At the DFT-r2SCAN level, Ba2VRuO6 [P4/mmm] (+3.6% shear strain between [100] and [001]) (remark: doubtful) shows a spin polarization near the Fermi level of 2.98 %.
At the vdW-DF2 level, RuTiSrBaO₆ [P4mm] (remark: doubtful) shows a spin polarization near the Fermi level of 10.12 % and a maximum spin magnetic moment on a single atom of 0.240 μ_B.
According to DFT-PBEsol, Ni₉LaMg₂ [R3̄m] (-1% biaxial strain in the (0001) plane) (remark: doubtful) has a spin polarization near the Fermi level of -17.76 %.
According to DFT-PBEsol, CoRu₅ [P6̄m2] has a spin polarization near the Fermi level of -1.62 %.
At the DFT-PBE level, PbCuCoRe [F4̄3m] (remark: doubtful) shows a spin polarization near the Fermi level of 18.15 %.
At the DFT-PBEsol level, Ba2PrSbO6 [Fm-3m] (+1.6% biaxial strain in the (110) plane) shows a spin polarization near the Fermi level of 100 %, a maximum spin magnetic moment on a single atom of 1.805 μ_B, an E_strained − E_unstrained of 5.095 meV atom⁻¹ and an average in-plane stress (tensile positive) of 3.320 GPa.
At the DFT-PBEsol level, VGeSn [Fdd2] shows a spin polarization near the Fermi level of 32.58 % and a maximum spin magnetic moment on a single atom of 0.706 μ_B.
According to WC, CrWTaN₃ [P3m1] (remark: doubtful: the result may owe much to the strain of another method's geometry) has a spin polarization near the Fermi level of 81.72 % and a maximum spin magnetic moment on a single atom of 1.725 μ_B.
According to DFT-PBEsol, rock-salt NiO (remark: not the ground state; doubtful) has a spin polarization near the Fermi level of -16.85 % and a maximum spin magnetic moment on a single atom of 0.568 μ_B. In the lab, it shows an ordered moment of 1.8 μB (for Ni, antiferromagnetic).
At the WC level, Al₂YTiO₆ [P3̄m1] (+2.25% shear strain between [1-100] and [0001]) shows a spin polarization near the Fermi level of 100 % and a maximum spin magnetic moment on a single atom of 0.910 μ_B.
According to DFT-PBEsol, C15 ZrFe2 [Fd-3m] has a spin polarization near the Fermi level of -14.39 % and a maximum spin magnetic moment on a single atom of 1.736 μ_B. Measurements on it find an ordered moment of 2.11 μB (for Fe, leaving out a diffuse negative magnetisation, at 4.2 K, by polarised neutron diffraction, on a single crystal).
According to DFT-PBEsol, FeRuBi₂O₆ [R3] (remark: doubtful) has a spin polarization near the Fermi level of 21.79 %.
At the DFT-PBE level, a sheet of MoZrTaSe6 shows a spin polarization near the Fermi level of -6.73 % and a maximum spin magnetic moment on a single atom of 0.768 μ_B.
At the DFT (LDA) level, VTiO₄ [Cmmm] (+3% biaxial strain in the (001) plane, other dimensions held) shows a spin polarization near the Fermi level of 96.27 % and a maximum spin magnetic moment on a single atom of 0.917 μ_B.
According to DFT-PBE, Pd₆FeMn [Fm3̄m] (remark: doubtful) has a spin polarization near the Fermi level of -25.26 %.
At the DFT (LDA) level, RuMn [Pm3̄m] shows a spin polarization near the Fermi level of 62.29 % and a maximum spin magnetic moment on a single atom of 2.711 μ_B.